At the DFT (r2SCAN) level, B2 SrCd shows a cell volume per atom of 33.0 A^3/atom. In the lab, SrCd (Pm-3m) shows a volume of 32.07 Å³/atom (diffraction).